La2O3 (space group Pbcn) by DFT (r2SCAN) → atomic volume 17.2 Å³ per atom; vs expt.: La2O3 (Ia-3): volume = 18.62 Å³/atom (diffraction)
SrBr2 (space group P4/n), (211) slab by DFT (r2SCAN) → ionisation energy 6.83 eV
wurtzite BeSe by r2SCAN+rVV10 → mass density 4.28 g/cm3, cohesive energy 4.23 eV per atom; vs expt.: BeSe (F-43m): cohesive energy = 725 kJ/mol (heats of formation); BeSe (sphalerite, F-43m): density = 4.315 g/cm³
LaMnHfO5 (space group P21) by r2SCAN+U → calculated min. direct gap 1.50 eV
Cs8AuTl6In5 (space group R-3c) by r2SCAN+rVV10 → atomic volume 42.6 Å³ per atom
Pd5Te4 (space group C2) by r2SCAN+rVV10 → net spin moment 0.00 μB/atom
TiRuO4 (space group Cc) by r2SCAN+U → modulus of elasticity in shear 103 GPa, Young's modulus (Y) 271 GPa
RuNb2O7 (space group P63/mmc) by r2SCAN+rVV10 → ΔHf -2.20 eV per atom
Ni2TeS2 (space group P1) by r2SCAN+rVV10 → ΔHf -0.38 eV per atom
GaAsSe (space group Pnma) by hybrid DFT (HSE06) → calculated electronic band gap 1.73 eV
Zr3Co2Pd2In2Sb (space group I-4m2), (116) slab by r2SCAN+rVV10 → workfunction 4.15 eV
hexagonal Pd2Ge by DFT (r2SCAN) → incompressibility 168 GPa